crystal & space group & system & functional & result & expt. \\
\hline
CsInBr4 & Pnma & - & r2SCAN+rVV10 & highest vibration at Γ, without the longitudinal shift 249 cm⁻¹; strongest Raman line between 120 and 400 cm⁻¹ 200 cm⁻¹; scattering efficiency of the strongest Raman line between 120 and 400 cm⁻¹ 390.2 10⁻⁹ per cm and steradian; scattering efficiency of all the Raman lines between 120 and 400 cm⁻¹, longitudinal ones aside 476.9 10⁻⁹ per cm and steradian; share of the strongest Raman line between 120 and 400 cm⁻¹ in the spectrum's area 34 % & - \\
ordered RbTa$_{0.5}$Nb$_{0.5}$O$_{3}$ & R3m & - & r2SCAN & highest vibration at Γ, without the longitudinal shift 875 cm⁻¹; strongest Raman line between 120 and 400 cm⁻¹ 259 cm⁻¹; scattering efficiency of the strongest Raman line between 120 and 400 cm⁻¹ 1885.9 10⁻⁹ per cm and steradian; scattering efficiency of all the Raman lines between 120 and 400 cm⁻¹, longitudinal ones aside 5485.5 10⁻⁹ per cm and steradian; share of the strongest Raman line between 120 and 400 cm⁻¹ in the spectrum's area 26 % & - \\
Rb$_{3}$Nb$_{3}$O$_{6}$(BO$_{3}$)$_{2}$ & P31m & - & r2SCAN & highest vibration at Γ, without the longitudinal shift 1289 cm⁻¹; scattering efficiency of the strongest Raman line between 120 and 400 cm⁻¹ 238.4 10⁻⁹ per cm and steradian; scattering efficiency of all the Raman lines between 120 and 400 cm⁻¹, longitudinal ones aside 1146.8 10⁻⁹ per cm and steradian; share of the strongest Raman line between 120 and 400 cm⁻¹ in the spectrum's area 10 % & - \\
Li-Ba-Zn compound Li$_{2}$BaZn$_{2}$ & R$\bar{3}$m & - & r2SCAN & highest vibration at Γ, without the longitudinal shift 376 cm⁻¹; lowest optical vibration 20 cm⁻¹; frequency of Ba in step with its own copies 50 cm⁻¹ & - \\
Sr$_{2}$GaNbO$_{6}$ (strontium gallium niobium oxide) & R$\bar{3}$ & - & r2SCAN & highest vibration at Γ, without the longitudinal shift 835 cm⁻¹; frequency of the strongest infrared line 239 cm⁻¹; share of the strongest infrared line in the strength of all 27 %; strength of the strongest infrared line 3097 km/mol per formula unit; strength per volume of all the infrared lines 94.10 km/mol per Å³ & - \\
YbPdH3 & Pm-3m & - & r2SCAN & highest vibration at Γ, without the longitudinal shift 1216 cm⁻¹; lowest optical vibration 100 cm⁻¹; frequency of H in step with its own copies 890 cm⁻¹ & - \\
LiSr$_{2}$CuH$_{6}$ (lithium strontium copper hydride) & Pm$\bar{3}$m & - & r2SCAN+rVV10 & highest vibration at Γ, without the longitudinal shift 1267 cm⁻¹; frequency of the strongest infrared line 528 cm⁻¹; share of the strongest infrared line in the strength of all 71 %; strength of the strongest infrared line 14663 km/mol per formula unit; strength per volume of all the infrared lines 193.10 km/mol per Å³ & - \\
SnClF & Pnma & - & r2SCAN+rVV10 & highest vibration at Γ, without the longitudinal shift 359 cm⁻¹; strongest Raman line between 120 and 400 cm⁻¹ 224 cm⁻¹; scattering efficiency of the strongest Raman line between 120 and 400 cm⁻¹ 629.5 10⁻⁹ per cm and steradian; scattering efficiency of all the Raman lines between 120 and 400 cm⁻¹, longitudinal ones aside 1053.3 10⁻⁹ per cm and steradian; share of the strongest Raman line between 120 and 400 cm⁻¹ in the spectrum's area 44 % & - \\
YBr$_{3}$ (yttrium bromide) & P6$_{3}$/mcm & - & r2SCAN+rVV10 & highest vibration at Γ, without the longitudinal shift 266 cm⁻¹; strongest Raman line between 120 and 400 cm⁻¹ 178 cm⁻¹; scattering efficiency of the strongest Raman line between 120 and 400 cm⁻¹ 203.1 10⁻⁹ per cm and steradian; scattering efficiency of all the Raman lines between 120 and 400 cm⁻¹, longitudinal ones aside 282.9 10⁻⁹ per cm and steradian; share of the strongest Raman line between 120 and 400 cm⁻¹ in the spectrum's area 50 % & - \\
ilmenite MgTiO$_{3}$ & - & - & r2SCAN & highest vibration at Γ, without the longitudinal shift 717 cm⁻¹; strongest Raman line between 120 and 400 cm⁻¹ 324 cm⁻¹; scattering efficiency of the strongest Raman line between 120 and 400 cm⁻¹ 123.9 10⁻⁹ per cm and steradian; scattering efficiency of all the Raman lines between 120 and 400 cm⁻¹, longitudinal ones aside 445.9 10⁻⁹ per cm and steradian; share of the strongest Raman line between 120 and 400 cm⁻¹ in the spectrum's area 13 % & highest zone-centre phonon 714 cm⁻¹ (powder, 293 K, Raman spectroscopy) \\
InPS$_{4}$ & I$\bar{4}$ & - & r2SCAN+rVV10 & highest vibration at Γ, without the longitudinal shift 550 cm⁻¹; strongest Raman line between 120 and 400 cm⁻¹ 273 cm⁻¹; scattering efficiency of the strongest Raman line between 120 and 400 cm⁻¹ 2215.2 10⁻⁹ per cm and steradian; scattering efficiency of all the Raman lines between 120 and 400 cm⁻¹, longitudinal ones aside 3592.8 10⁻⁹ per cm and steradian; share of the strongest Raman line between 120 and 400 cm⁻¹ in the spectrum's area 47 % & - \\
SiNI & Pca21 & - & r2SCAN+rVV10 & highest vibration at Γ, without the longitudinal shift 929 cm⁻¹; strongest Raman line between 120 and 400 cm⁻¹ 141 cm⁻¹; scattering efficiency of the strongest Raman line between 120 and 400 cm⁻¹ 976.9 10⁻⁹ per cm and steradian; scattering efficiency of all the Raman lines between 120 and 400 cm⁻¹, longitudinal ones aside 1079.9 10⁻⁹ per cm and steradian; share of the strongest Raman line between 120 and 400 cm⁻¹ in the spectrum's area 77 % & - \\
Rb3Bi2Cl9 & P321 & window: 120 400 & r2SCAN & highest vibration at Γ, without the longitudinal shift 286 cm⁻¹ & - \\
BaSrH3 & P-6m2 & - & r2SCAN & highest vibration at Γ, without the longitudinal shift 1009 cm⁻¹; lowest optical vibration 72 cm⁻¹; frequency of H in step with its own copies 677 cm⁻¹ & - \\
NaLaTi$_{2}$O$_{6}$ (sodium lanthanum titanium oxide) & R3 & - & r2SCAN & highest vibration at Γ, without the longitudinal shift 831 cm⁻¹; strongest Raman line between 120 and 400 cm⁻¹ 202 cm⁻¹; scattering efficiency of the strongest Raman line between 120 and 400 cm⁻¹ 1593.5 10⁻⁹ per cm and steradian; scattering efficiency of all the Raman lines between 120 and 400 cm⁻¹, longitudinal ones aside 5048.8 10⁻⁹ per cm and steradian; share of the strongest Raman line between 120 and 400 cm⁻¹ in the spectrum's area 20 % & - \\
LiSrP & P-6m2 & - & r2SCAN & highest vibration at Γ, without the longitudinal shift 426 cm⁻¹; frequency of the strongest infrared line 426 cm⁻¹; share of the strongest infrared line in the strength of all 37 %; strength of the strongest infrared line 508 km/mol per formula unit; strength per volume of all the infrared lines 20.05 km/mol per Å³ & - \\
YNi$_{2}$Ge$_{2}$ (yttrium nickel germanide) & I4/mmm & - & r2SCAN & highest vibration at Γ, without the longitudinal shift 261 cm⁻¹; lowest optical vibration 73 cm⁻¹; frequency of Y in step with its own copies 127 cm⁻¹ & - \\
Lu6YOs3 & P4mm & - & r2SCAN & highest vibration at Γ, without the longitudinal shift 187 cm⁻¹; lowest optical vibration 23 cm⁻¹; frequency of Y in step with its own copies 128 cm⁻¹ & - \\
NaSbO$_{3}$ & P2/m & - & r2SCAN & highest vibration at Γ, without the longitudinal shift 830 cm⁻¹ & - \\
ordered Hf$_{0.5}$Zr$_{0.5}$RuH$_{3}$ & Amm2 & - & r2SCAN & highest vibration at Γ, without the longitudinal shift 1761 cm⁻¹; lowest optical vibration 99 cm⁻¹; frequency of H in step with its own copies 1143 cm⁻¹ & - \\
K$_{2}$BrClF$_{2}$ & C2/m & - & r2SCAN+rVV10 & highest vibration at Γ, without the longitudinal shift 373 cm⁻¹; strongest Raman line between 120 and 400 cm⁻¹ 325 cm⁻¹; scattering efficiency of the strongest Raman line between 120 and 400 cm⁻¹ 455.6 10⁻⁹ per cm and steradian; scattering efficiency of all the Raman lines between 120 and 400 cm⁻¹, longitudinal ones aside 686.3 10⁻⁹ per cm and steradian; share of the strongest Raman line between 120 and 400 cm⁻¹ in the spectrum's area 47 % & - \\
BaH2SI2 & Pnma & - & r2SCAN+rVV10 & highest vibration at Γ, without the longitudinal shift 2633 cm⁻¹; strongest Raman line between 120 and 400 cm⁻¹ 232 cm⁻¹; scattering efficiency of the strongest Raman line between 120 and 400 cm⁻¹ 303.3 10⁻⁹ per cm and steradian; scattering efficiency of all the Raman lines between 120 and 400 cm⁻¹, longitudinal ones aside 676.6 10⁻⁹ per cm and steradian; share of the strongest Raman line between 120 and 400 cm⁻¹ in the spectrum's area 14 % & - \\
NbRhP & Pnma & - & r2SCAN & highest vibration at Γ, without the longitudinal shift 394 cm⁻¹; lowest optical vibration 77 cm⁻¹; root-mean-square frequency of the vibrations 233 cm⁻¹ & - \\
NaAlH$_{4}$ (sodium aluminum hydride) & I$\bar{4}$ & window: 120 400 & PBEsol & highest vibration at Γ, without the longitudinal shift 1728 cm⁻¹ & NaAlH4 (I41/a): highest zone-centre phonon 1762 cm⁻¹ (Raman) \\
BaPo(BO$_{3}$)$_{2}$ & R$\bar{3}$ & - & r2SCAN & highest vibration at Γ, without the longitudinal shift 1227 cm⁻¹; strongest Raman line between 120 and 400 cm⁻¹ 384 cm⁻¹; scattering efficiency of the strongest Raman line between 120 and 400 cm⁻¹ 248.5 10⁻⁹ per cm and steradian; scattering efficiency of all the Raman lines between 120 and 400 cm⁻¹, longitudinal ones aside 351.8 10⁻⁹ per cm and steradian; share of the strongest Raman line between 120 and 400 cm⁻¹ in the spectrum's area 48 % & - \\
Ni$_{3}$Si$_{7}$ (nickel silicide) & Im$\bar{3}$m & - & r2SCAN & highest vibration at Γ, without the longitudinal shift 496 cm⁻¹; lowest optical vibration 31 cm⁻¹; root-mean-square frequency of the vibrations 247 cm⁻¹ & - \\
KBaAlF$_{6}$ (potassium barium aluminum fluoride) & F$\bar{4}$3m & - & r2SCAN & highest vibration at Γ, without the longitudinal shift 613 cm⁻¹; frequency of the strongest infrared line 613 cm⁻¹; share of the strongest infrared line in the strength of all 53 %; strength of the strongest infrared line 1096 km/mol per formula unit; strength per volume of all the infrared lines 16.06 km/mol per Å³ & - \\
Cd$_{2}$P$_{2}$Se$_{6}$ & R$\bar{3}$ & - & r2SCAN+rVV10 & highest vibration at Γ, without the longitudinal shift 461 cm⁻¹; frequency of the strongest Raman line 218 cm⁻¹; scattering efficiency of the strongest Raman line above 50 cm⁻¹ 3352.9 10⁻⁹ per cm and steradian; scattering efficiency of all the Raman lines above 50 cm⁻¹, longitudinal ones aside 9474.7 10⁻⁹ per cm and steradian; share of the strongest Raman line in the area of all above 50 cm⁻¹, longitudinal ones aside 35 % & - \\
LaTi2O5F & Pnma & - & r2SCAN & highest vibration at Γ, without the longitudinal shift 848 cm⁻¹; strongest Raman line between 120 and 400 cm⁻¹ 228 cm⁻¹; scattering efficiency of the strongest Raman line between 120 and 400 cm⁻¹ 305.0 10⁻⁹ per cm and steradian; scattering efficiency of all the Raman lines between 120 and 400 cm⁻¹, longitudinal ones aside 1808.2 10⁻⁹ per cm and steradian; share of the strongest Raman line between 120 and 400 cm⁻¹ in the spectrum's area 11 % & - \\
CuP2 & Pa-3 & - & r2SCAN & highest vibration at Γ, without the longitudinal shift 431 cm⁻¹; lowest optical vibration 113 cm⁻¹; root-mean-square frequency of the vibrations 257 cm⁻¹ & CuP2 (monoclinic, P21/c): highest zone-centre phonon 496 cm⁻¹ (film, 300 K, Raman) \\
LaN2 & C2/c & - & r2SCAN & highest vibration at Γ, without the longitudinal shift 1330 cm⁻¹; lowest optical vibration 100 cm⁻¹; root-mean-square frequency of the vibrations 490 cm⁻¹ & - \\
CsBeI3 & Immm & - & r2SCAN+rVV10 & highest vibration at Γ, without the longitudinal shift 487 cm⁻¹; strongest Raman line between 120 and 400 cm⁻¹ 141 cm⁻¹; scattering efficiency of the strongest Raman line between 120 and 400 cm⁻¹ 212.8 10⁻⁹ per cm and steradian; scattering efficiency of all the Raman lines between 120 and 400 cm⁻¹, longitudinal ones aside 221.3 10⁻⁹ per cm and steradian; share of the strongest Raman line between 120 and 400 cm⁻¹ in the spectrum's area 42 % & - \\